Formula & Space group & Case & Theory & Volume [Å^3/atom] & experimental value \\
\hline
RbFeO₆I & P312 & - & MACE-MPA-0 (machine-learned potential) & 18.0 & - \\
Sc4GaN5 & I-4m2 & - & r2SCAN & 13.9 & - \\
InGa₃PAs₃ & P3m1 & - & GFN1-xTB (tight binding) & 23.9 & - \\
Ti3Al7 & C2/m & - & PBEsol & 15.6 & - \\
Sr₂CdSb₂ & Cmc2₁ & - & WC & 32.3 & - \\
Sr₂PtZn₃Ga₄ & P4̄m2 & - & HISS & 20.3 & - \\
TaTiNbW4Cr & Cm & - & r2SCAN & 15.8 & - \\
CdMgSe₂ & Cmc2₁ & - & r2SCAN & 25.7 & - \\
La₂ZrO₂ & I4/mmm & - & PBEsol & 24.1 & - \\
Hf2TiSiO8 & P2/m & at 3 GPa & MS-B86bl & 10.8 & - \\
C₈H₇Cl₄N₂O₂ & P2₁/m & at 4.5 GPa & rVV10 & 10.1 & C8H7Cl4N2O2 (P21/m) at ambient pressure: volume 11.99 Å³/atom (100 K, diffraction) \\
fcc palladium & - & - & EAM (force field) & 14.7 & volume 14.75 Å³/atom (diffraction) \\
LiAu₂F₆ & P321 & - & PBEsol & 14.2 & - \\
Zr₃NbGa₂C₂ & P3̄m1 & P-3m1 order with 0% unlike pairs & r2SCAN & 16.3 & - \\
Zr₅Se₄ & I4/m & +1% uniaxial strain along [110] & PBEsol & 21.5 & - \\
SrPdZnAsSb & P4/nmm & - & PBEsol & 21.7 & - \\
CuGeBiSe & R3m & - & MACE-MPA-0 (machine-learned potential) & 26.7 & - \\
In₄GaP₃As₂ & Imm2 & +1% biaxial strain in the (001) plane & r2SCAN & 25.8 & - \\
Sn4SeS3 & Cm & Cm order with 50% unlike pairs & rev-vdW-DF2 & 25.0 & - \\
Sr₂UCu₂S₅ & C2/m & - & PBEsol & 20.7 & - \\
Cd6S2SeTe3 & Cm & +2% biaxial strain in the (001) plane & r2SCAN & 31.0 & - \\
Pb₅HgS₃Te₃ & P3m1 & - & TM & 28.7 & - \\
CoPtPd₂Si₅ & P3m1 & +3% uniaxial strain along [0001] & r2SCAN+SOC & 15.3 & - \\
Ti₃CoPt₂Si₃ & P3m1 & -1% biaxial strain in the (0001) plane & PET-OMAD-S (machine-learned potential) & 15.9 & - \\